* orthorhombic YPtSi (space group Pnma), neutral Pt antisite on the Si site, 24-atom cell, from the pure elements: DFT-HSE06 (remark: doubtful: it includes the strain energy of another functional's geometry) formation energy E_f 0.41 eV
* hexagonal Mg3Y3IrPt2 (space group P-62m), (10-10) face, 12.6 Å film: DFT-r2SCAN vacuum work function 3.07 eV
* tetragonal Co2NiAl3 (space group P4/mmm): DFT-HSE06 calculated energy gap 0.00 eV
* monoclinic CaZrSi2O7 (space group C2): DFT-r2SCAN lattice parameter a 6.863 Å, lattice parameter b 8.686 Å, unit-cell parameter c 4.693 Å [expt.: a = 6.852 Å (single crystal, single-crystal X-ray diffraction, on the paper's own axes)]
* monoclinic BaScAuS3 (space group P2_1/m), (0 1 0) face, 9.8 Å film: r2SCAN+rVV10 ionization potential 5.13 eV
* RhPt2, (001) film, about 12 Å thick: MGGAC density of states N(E) averaged over approximately E_F ± 0.2 eV 1.777 states/eV per atom
* Pt2S3Se, neutral S antisite on the Se site in a sheet, 36-atom cell: DFT (LDA) (remark: doubtful) E_vac − E_CBM 4.73 eV
* Al2NP (space group P-4m2), neutral P interstitial, 32-atom cell: DFT-PBEsol (remark: doubtful: the average over energy may be far from the value at the Fermi level itself, and can even change the other way) density of states N(E) averaged over approximately E_F ± 0.4 eV 0.115 states/eV per atom
* BaSi2 (space group P4332), N substituting for Si, 12.5% N: DFT-PBEsol calculated energy gap between occupied and unoccupied states 0.000 eV
* orthorhombic SnGeSSe (space group Pmmn), (1 0 0) face, 9.9 Å film: DFT (LDA) vacuum work function 4.44 eV
* rhombohedral Pd20Te7 (space group R-3), substitutional Cl impurity at the Te site (12-fold site), 1 in 14: r2SCAN+rVV10 density of states N(E) averaged over approximately E_F ± 0.4 eV 0.450 states/eV per atom
* cubic RhNiZn2 (space group Fm-3m): DFT-r2SCAN density of states N(E) averaged over approximately E_F ± 0.2 eV 0.349 states/eV per atom, average Fermi velocity 5.525 10⁵ m/s
* tetragonal Ti2CuSn (space group P4/mmm), neutral Ti antisite on the Sn site, 32-atom cell: DFT-HSE06 density of states N(E) averaged over approximately E_F ± 0.4 eV 0.741 states/eV per atom
* monoclinic Sn2GeSiO8 (space group P2/m): DFT-r2SCAN lattice parameter a 4.531 Å, lattice parameter b 2.995 Å, unit-cell parameter c 9.075 Å, mass per unit volume 6.287 g/cm³, mean nearest-neighbor separation 1.876 Å, β (conventional cell) 91.33 deg
* hexagonal MnAu2Al (space group P6_3/mmc), neutral missing Au atom, 32-atom cell: SOGGA density of states N(E) averaged over approximately E_F ± 0.4 eV 0.407 states/eV per atom, spin polarization P close to the Fermi level -17.63 %, total spin magnetic moment of the cell 33.41 μB, maximum site-projected spin moment 4.093 μB
* trigonal NaAgCdSe2 (space group P3m1), (11-20) face, 8.7 Å film: rMS-RPBEl calculated direct gap E_g,dir 1.850 eV
* Ti2Mo3 (space group C2/m): WC density of states N(E) averaged over approximately E_F ± 0.2 eV 1.074 states/eV per atom
* Cd3HgSe4 (space group Pmn21), Tl substituting for Hg, 1 in 4: DFT-r2SCAN lattice parameter a 8.732 Å, lattice parameter b 7.564 Å, unit-cell parameter c 7.133 Å, mean distance between the dopant and its 4 nearest neighbours 2.843 Å, atomic volume change ΔΩ/Ω_0 1.412 %
* PdAl (space group P213), Ru substituting for Pd, 1 in 16: DFT-r2SCAN substitution energy E_sub 0.93 eV
* ZrSnS4 (space group P21/m), sheet, 1 layer: HISS ionization potential 7.66 eV
* Ba2CuZn3Sn4 (space group C222), Al substituting for Sn (site 1 of 3), 1 in 12: BEEF-vdW (remark: doubtful: it includes the strain energy of another functional's geometry) substitution energy E_sub 0.35 eV
* monoclinic Li4Sr3Si2N6 (space group C2/m), neutral Cu at an interstitial site, 45-atom cell: DFT-r2SCAN greatest distance moved by any host atom 1.144 Å
* tetragonal MgTaPd6 (space group P4/mmm), neutral missing Ta atom, 32-atom cell, from the pure elements: DFT-HSE06 (remark: doubtful: it includes the strain energy of another functional's geometry) formation energy E_f 4.49 eV
* MgLaPd2Zn (space group I-4m2), (100) surface, 4.0 Å film: r2SCAN+SOC (remark: doubtful) density of states N(E) averaged over approximately E_F ± 0.2 eV 0.497 states/eV per atom
* rhombohedral MgBi2Te4 (space group R-3m), isolated sheet, 2 layers: r2SCAN+rVV10 ionization potential 5.14 eV
* rhombohedral Ba2NiCu (space group R3m): DFT-PBEsol elastic Debye temperature θ_D 125.1 K
* orthorhombic Ge2Si5C (space group Amm2), neutral O at an interstitial site, 32-atom cell: DFT-r2SCAN density of states N(E) averaged over approximately E_F ± 0.4 eV 0.061 states/eV per atom
* monoclinic Ba3AlGaGeSi (space group Cc): DFT (LDA) calculated energy gap 0.00 eV
* triclinic VP2O7 (space group P1), substitutional N impurity at the O site (site 2 of 4), 1 in 28: DSH calculated largest spacing between adjacent energy levels near the Fermi level 6.021 eV, calculated energy gap between occupied and unoccupied states 6.021 eV, total spin magnetic moment of the cell 3 μB, maximum site-projected spin moment 0.851 μB
* Pd3As2 (space group Ibam), (010) surface, 20.5 Å film: MGGAC vacuum work function 4.90 eV
* orthorhombic W3S2Te2Se2 (space group Imm2): DFT-PBEsol (remark: doubtful: it includes the strain energy of another functional's geometry) E_f -0.47 eV per atom
* monoclinic Sc8C2N3 (space group C2/m), (1 1 0) face, 5.5 Å film: DFT-PBEsol density of states N(E) averaged over approximately E_F ± 0.2 eV 0.980 states/eV per atom